Compound  Symmetry  System  Theory  Remark  Result  expt.
AgZn<sub>2</sub>GaO<sub>4</sub>  I-42m  -  SevenNet-0 (machine-learned potential)  without LO-TO splitting  highest zone-center phonon frequency 601 cm-1  -
SiS<sub>2</sub>  Pna2<sub>1</sub>  -  DSH  -  calculated band gap 4.87 eV  -
Ga<sub>2</sub>SeS  R3m  -  r²SCAN+D3(BJ)  -  formation energy -0.74 eV/atom  -
alpha-Bi  -  -  hybrid DFT (HSE06)  -  volume 36.0 Å³/atom  volume 34.99 Å³/atom (4 K, diffraction)
SiGe  P-6m2  -  PET-OMat-S (machine-learned potential)  -  volume 22.0 Å³/atom  -
AuZn<sub>2</sub>AlTe<sub>4</sub>  I-42m  -  hybrid DFT (HSE06)  -  volume 29.5 Å³/atom  -
AgHg<sub>2</sub>BSe<sub>4</sub>  I-4  -  MACE-MPA-0 (machine-learned potential)  -  lowest optical phonon at the zone centre (negative if imaginary) 24.13 cm⁻¹  -
Ge5SSeTe3  Cm  -2% biaxial strain in the (001) plane  hybrid DFT (HSE06)  -  calculated smallest direct gap 0.964 eV; energy relative to the unstrained cell 3.927 meV/atom; mean in-plane stress, positive in tension -1.263 GPa  -
TaIrPtNi  Pmmm  -  DFT (PBEsol)  -  lowest optical phonon at the zone centre (negative if imaginary) 85.84 cm⁻¹  -
Sn2SSe  I41/amd  -  WC  -  volume 25.0 Å³/atom  -
Ti<sub>2</sub>RuZn  P4/mmm  under uniaxial strain of +2% in the [001] direction, other dimensions fixed  DFT (r2SCAN)  -  mean distance to the nearest neighbour 2.680 Å; shortest distance from Zn to its first shell of neighbours 2.736 Å; longest distance from Zn to its first shell of neighbours 2.736 Å  -
ZnPbSn2Te4  P2/m  -  hybrid DFT (HSE06)  -  density of states within about 0.2 eV of the Fermi level 0.106 states/eV per atom  -
YAl<sub>2</sub>S<sub>3</sub>  P-3m1  -  DFT (PBEsol)  -  density of states within about 0.2 eV of the Fermi level 0.364 states/eV per atom; shear modulus (Hill average) 58.08 GPa; Young's modulus (Hill average) 141.4 GPa; elastic constant C11 154.1 GPa; elastic constant C12 34.77 GPa; elastic constant C13 56.94 GPa  -
MgLaNi<sub>2</sub>Sb<sub>2</sub>  P-3m1  -  DFT (PBEsol)  without LO-TO splitting  highest zone-center phonon frequency 257 cm-1  -
Ta<sub>2</sub>Ni<sub>3</sub>Ir  R-3m  -  hybrid DFT (HSE06)  -  calculated band gap 0.00 eV  -
Cs2ZrBr3Cl3  P1  -  DFT (PBEsol)  -  bulk modulus 11 GPa  -
Cd<sub>2</sub>Zn<sub>3</sub>S<sub>2</sub>Se<sub>3</sub>  R3m  +1% equibiaxial strain in (11-20)  DFT (r2SCAN)  -  lowest optical phonon at the zone centre (negative if imaginary) 30.17 cm⁻¹  -
HfV<sub>2</sub>O<sub>4</sub>  Imma  -  DFT (PBEsol)  -  volume 10.0 Å³/atom  -
Hf<sub>2</sub>Ge  I4/mcm  -  r²SCAN+SOC  -  volume 19.2 Å³/atom  -
HfNiP  P-6m2  -  rev-vdW-DF2  -  calculated band gap 0.00 eV  -
Sn<sub>2</sub>Ge<sub>2</sub>STe<sub>3</sub>  R3m  -  DFT (r2SCAN)  -  volume 28.7 Å³/atom  -
Ba<sub>2</sub>Ca<sub>2</sub>AgAu<sub>3</sub>Bi<sub>4</sub>  Cm  -  PET-OMat-S (machine-learned potential)  -  shear modulus (Hill average) 19.44 GPa; Young's modulus (Hill average) 49.96 GPa; highest zone-centre vibration of the computed cell 161.0 cm⁻¹; energy of mixing from BaCaAu2Bi2 and BaCaAg2Bi2 in the P-3m1 structure -0.672 meV/atom; Poisson's ratio (Hill average) 0.285; longitudinal speed of sound in a polycrystal 2.738 km/s  -
Ru<sub>2</sub>AlCu  R-3m  -  DFT (PBEsol)  -  bulk modulus 224 GPa  -
IrCsS2  #160  -  PET-OMAD-S (machine-learned potential)  -  elastic constant C44 31.85 GPa; Poisson's ratio (Hill average) 0.267; longitudinal speed of sound in a polycrystal 4.179 km/s; transverse speed of sound in a polycrystal 2.356 km/s; elastic Debye temperature 279.5 K  -